Computed values

Crystal & Symmetry & System & Theory & Volume per atom [A^3/atom] & lab value \\
\hline
RuPdGe & P4/nmm, #129 & - & LDA & 14.7 & - \\
Sn$_{2}$ZrS$_{6}$ & P$\bar{3}$m1, #164 & - & PBE+D3(BJ) & 22.3 & - \\
In5Sb4Bi & R3m & +1.5% uniaxial strain along [0001] & PBEsol & 35.6 & - \\
CrMoO6 & P4/mmm & - & PBE & 13.0 & - \\
chalcopyrite AgAlSe$_{2}$ & I$\bar{4}$2d, #122 & - & PBE & 25.3 & volume 23.83 Å³/atom (diffraction) \\
InGaS$_{3}$ & R$\bar{3}$, #148 & - & PBE & 20.8 & - \\
zinc-blende InAs & F-43m & -3% biaxial strain in the (001) plane & MACE-MPA-0 (machine-learned potential) & 29.1 & unstrained InAs (F-43m): volume 27.79 Å³/atom (diffraction) \\
ordered Mg$_{0.5}$Zn$_{0.5}$ & R$\bar{3}$m, #166 & external pressure of 5 GPa & r2SCAN & 16.7 & - \\
Sr$_{3}$MgNb$_{2}$O$_{9}$ & P$\bar{3}$m1, #164 & uniaxial [11$\bar{2}$0] strain of +1% & PBE & 13.2 & - \\
LaPt$_{3}$B & P6/mmm, #191 & (0001)-plane biaxial strain: +0.8% & PBE & 17.2 & - \\
orthorhombic Ti$_{3}$Sn & - & (010)-plane biaxial strain: +2% & PBE & 18.2 & - \\
CsPbBr2I & Amm2 & +3% uniaxial strain along [100] & PBEsol & 44.6 & - \\
LaYNb$_{2}$O$_{8}$ & I$\bar{4}$, #82 & - & PBE & 13.5 & - \\
ordered AcZn$_{0.5}$Hg$_{0.5}$ & Fm$\bar{3}$m, #225 & - & r2SCAN & 31.4 & - \\
PbCdTe$_{2}$ & R$\bar{3}$m, #166 & uniaxial [0001] strain of +2.4% & LDA & 29.3 & - \\
PdNiIn$_{3}$ & P3m1, #156 & uniaxial [0001] strain of -0.75% & PBEsol & 18.5 & - \\